Calculated properties

[r2SCAN] intermetallic Ti₃Au₄Sn₄ (space group I-42m): volume = 22.6 Å³/atom
[HSE06] Na3CuAl4O8 (space group P1): volume = 12.3 Å³/atom
[r2SCAN] AgCO₂ (space group P2₁/c): volume = 12.2 Å³/atom [experiment: volume = 12.44 Å³/atom (300 K, diffraction)]
[HSE06] actinium copper indium oxide (AcCu₈In₇O₁₆) (space group P2/m): volume = 14.4 Å³/atom
[HSEsol] sodium lead oxide (Na₂PbO₂) (space group Cmcm): volume = 16.1 Å³/atom
[r2SCAN] PbO2 (space group Pnma): volume = 14.1 Å³/atom [experiment: PbO2 (P42/mnm): volume = 13.87 Å³/atom (diffraction)]
[r2SCAN+rVV10] AgCu2TaTe4 (space group P-42m): volume = 27.6 Å³/atom
[optB86b-vdW] CuZnTe2 (space group R3m): volume = 26.7 Å³/atom
[r2SCAN] calcium hafnium titanium oxide (Ca₂HfTiO₆) (space group P2₁/c): volume = 11.9 Å³/atom
[r2SCAN+rVV10] Ba₄Sr₁₂LaAsS₁₆ (space group P-1): volume = 28.6 Å³/atom
[r2SCAN] zirconium cobalt nitride (Zr₄Co₂N) (space group Fd-3m): volume = 16.1 Å³/atom
[HSE06+D3] LuAlTeS₂ (space group R-3m): volume = 25.5 Å³/atom
[r2SCAN] lithium lutetium iodide (LiLu₂I₃) (space group I4/mmm): volume = 31.3 Å³/atom
[r2SCAN+rVV10] wolframite-type MgMoO₄: volume = 10.8 Å³/atom [experiment: MgMoO4 (C2/m): volume = 13.23 Å³/atom (293 K, diffraction)]
[r2SCAN] intermetallic RhIr₂ (space group P-3m1): volume = 14.0 Å³/atom
[r2SCAN] gadolinium copper chromium oxide (Gd₄CuCr₆O₂₄) (space group P1): volume = 12.5 Å³/atom
[HSE06+D3] calcium tin sulfide (Ca₅SnS₆) (space group P-3m1): volume = 22.4 Å³/atom
[r2SCAN] intermetallic RuIr₂Sn₇ (space group I4/mmm): volume = 20.8 Å³/atom
[r2SCAN] Ti9SbS16 (space group P-3m1): volume = 19.6 Å³/atom
[r2SCAN+U] rhodium vanadium oxide (RhVO₄) (space group I4₁md): volume = 10.1 Å³/atom
[r2SCAN] Hg2CdZnS4 (space group P2): volume = 24.1 Å³/atom
[r2SCAN+rVV10] mercury selenide (Hg₉Se) (space group P-1): volume = 25.3 Å³/atom
[r2SCAN] Ti₃Si₃As₂Te (space group Pmmn): volume = 16.6 Å³/atom
[r2SCAN] cesium titanium sulfide (Cs₃TiS₃) (space group P-1): volume = 35.7 Å³/atom
[HSEsol] YNbN2 (space group P63/mmc): volume = 11.8 Å³/atom
[r2SCAN+U+rVV10] Ni2V4MoO15 (space group P-1): volume = 11.2 Å³/atom
[PBEsol] intermetallic Zr₂Ni₂Cu₅ (space group C2/m): volume = 13.2 Å³/atom
[r2SCAN] Pd19Tl5 (space group P4/mmm): volume = 16.3 Å³/atom
[r2SCAN] tetragonal NbRu: volume = 15.8 Å³/atom [experiment: volume = 15.21 Å³/atom (diffraction)]
[r2SCAN] Er₃Sb₅O₁₂ (space group I-43m): volume = 15.3 Å³/atom
[r2SCAN+rVV10] Si₄SeS₇ (space group Cccm): volume = 24.7 Å³/atom
[r2SCAN+D4] zinc tantalum sulfide (ZnTa₂S₆) (space group P-31m): volume = 20.6 Å³/atom